First-principles data

With HSE06 hybrid DFT, we obtain for trigonal Cd1 Pb2 S2 Se1 [P3m1] a theoretical direct gap E$_{g}$,dir of 1.179 eV and a harmonic mean of the directional hole effective masses of 0.417 m₀. Calculations on RuIn3 [P42/mnm] with DFT-LDA yield a theoretical direct gap E$_{g}$,dir of 0.596 eV. Calculations on monoclinic AgPO$_{3}$ (silver(I) metaphosphate) [C2/m] with BEEF-vdW yield a theoretical direct gap E$_{g}$,dir of 0.613 eV. Calculations on rhombohedral Cd2 Hg1 Mg2 S5 [R3m] with HSE06 hybrid DFT yield a theoretical direct gap E$_{g}$,dir of 1.913 eV and a harmonic mean of the directional hole effective masses of 0.481 m₀. With WC, we obtain for rhombohedral S1 Se1 Sr2 [R-3m] a theoretical direct gap E$_{g}$,dir of 2.708 eV. With PBEsol+D3, we obtain for tetragonal Au1 K5 O2 Se1 [P4/mmm] a theoretical direct gap E$_{g}$,dir of 1.629 eV. Calculations on monoclinic As1 Ba5 P7 [Cm] (in the Ca$_{5}$AsP$_{7}$ lattice) with HSE06 hybrid DFT yield a theoretical direct gap E$_{g}$,dir of 0.933 eV. With HSE06+D3(BJ), we obtain for trigonal TeS$_{2}$ (tellurium disulfide) [P-3m1] a theoretical direct gap E$_{g}$,dir of 0.828 eV. Calculations on CuCoO$_{2}$ delafossite with HSE06 hybrid DFT yield a theoretical direct gap E$_{g}$,dir of 3.216 eV. With HSE06 hybrid DFT, we obtain for cubic As1 Ba1 Rb1 [F-43m] (in the RbBaP lattice) a theoretical direct gap E$_{g}$,dir of 1.820 eV. With DFT (PBEsol), we obtain for tetragonal Al2 Se5 [I4/m] a theoretical direct gap E$_{g}$,dir of 1.894 eV. Calculations on rhombohedral Al1 N5 Sc2 Y2 [R3m] (under uniaxial strain of -2% in the [1-100] direction) with DFT-LDA (remark: doubtful: the gap is so narrow that the bands may be crossed or inverted) yield a theoretical direct gap E$_{g}$,dir of 0.799 eV. Calculations on rhombohedral Al1 Bi1 Li1 O6 Sc1 [R3] (under uniaxial strain of +3% in the [1-100] direction) with DFT (PBEsol) yield a theoretical direct gap E$_{g}$,dir of 1.270 eV. Calculations on TiSeTe [P63mc] (on the lattice of ZrSeTe) with BEEF-vdW (remark: doubtful: the gap is so narrow that the bands may be crossed or inverted) yield a theoretical direct gap E$_{g}$,dir of 0.226 eV. Calculations on Ir4P4Te3S [R3] (+3% biaxial strain in the (0001) plane) with HSE06 hybrid DFT yield a theoretical direct gap E$_{g}$,dir of 2.076 eV, an energy difference ΔE with respect to the unstrained lattice of 29.14 meV atom⁻¹ and a mean in-plane stress (negative in compression) of 8.442 GPa. Calculations on tetragonal Hg4 Mg1 S1 Te4 [I-4m2] (at a pressure of 3 GPa) with MGGAC yield a theoretical direct gap E$_{g}$,dir of 1.023 eV. Calculations on cubic Ge1 H6 K2 [Fm-3m] with HSE06 hybrid DFT yield a theoretical direct gap E$_{g}$,dir of 2.399 eV. Calculations on rhombohedral MgTe (magnesium telluride) [R3m] (-1% isotropic strain within the (0001) plane) with HSE06 hybrid DFT yield a theoretical direct gap E$_{g}$,dir of 3.307 eV. Experiment gives unstrained MgTe (F-43m) a band gap of 3.67 eV (2 K). With DD-RSH-CAM, we obtain for monoclinic CsHS (cesium hydrogen sulfide) [P2$_{1}$/m] (+0.5% isotropic strain within the (010) plane) a theoretical direct gap E$_{g}$,dir of 6.015 eV. Calculations on rhombohedral Cd6 S2 Se5 Zn1 [R3m] with MS-PBEl yield a theoretical direct gap E$_{g}$,dir of 1.003 eV. Calculations on cubic CaPbF$_{6}$ (calcium hexafluoroplumbate(IV)) [Fm-3m] (at a pressure of 2 GPa) with evGW0@PBEsol yield a theoretical direct gap E$_{g}$,dir of 7.987 eV. With DD-r2SCANH, we obtain for orthorhombic Ca1 F1 H3 K2 [Immm] (biaxially strained by +1% in the (001) plane, cell otherwise fixed) a theoretical direct gap E$_{g}$,dir of 6.499 eV. Calculations on cuprite dicopper oxide with HSE06 hybrid DFT yield a theoretical direct gap E$_{g}$,dir of 1.960 eV. As measured, Cu2O (Pn-3m) has a band gap of 2.17 eV (cubic, 298 K). With r2SCAN+D3(BJ), we obtain for β-silver aluminum oxide a theoretical direct gap E$_{g}$,dir of 1.415 eV.